tetragonal CaF2 in P42/mnm, tetragonal by PBE+D3(BJ) -> computed smallest direct gap 6.802 eV [expt.: CaF2 (Fm-3m): smallest direct gap 12.1 eV (far-UV reflectance)]
monoclinic Fe2PtPdNi8 in Pm, monoclinic, ε_[001] = -3%, uniaxial by SevenNet-l3i5 (machine-learned potential) -> V/N 11.6 Å3/atom
monoclinic ZrCo2P12 in C2/c, monoclinic by GGA-PBE -> unit-cell parameter a 16.77 Å, unit-cell edge length b 5.761 Å, lattice constant c 10.88 Å, lattice angle β of the conventional cell 117.9 degrees
rhombohedral Cd5SeTe4 in R3m, rhombohedral, ε_biax = -3.6% in the (0001) plane by GGA-PBEsol (remark: doubtful: the gap is so narrow that the bands may be inverted) -> electron effective mass 0.04 m_e
simple cubic Sn by GGA-PBE -> V/N 29.5 Å3/atom [expt.: Sn (I41/amd): volume 27.05 Å³/atom (diffraction)]
α-SnO by optB88-vdW -> incompressibility 38 GPa [expt.: bulk modulus 35 GPa]
monoclinic Ti4AlSiC2 in Pm, monoclinic, external pressure of 5 GPa by GGA-PBEsol -> unit-cell parameter a 4.680 Å, unit-cell edge length b 2.978 Å, lattice constant c 7.346 Å, ρ 4.422 g/cm^3, average nearest-neighbor distance ⟨d_NN⟩ 2.147 Å, distance from carbon to the closest atom in its first coordination shell 2.029 Å
tetragonal Ga2AsSb in P-4m2, tetragonal, external pressure of 1 GPa by GGA-PBEsol -> ΔV/V_0 -1.659 %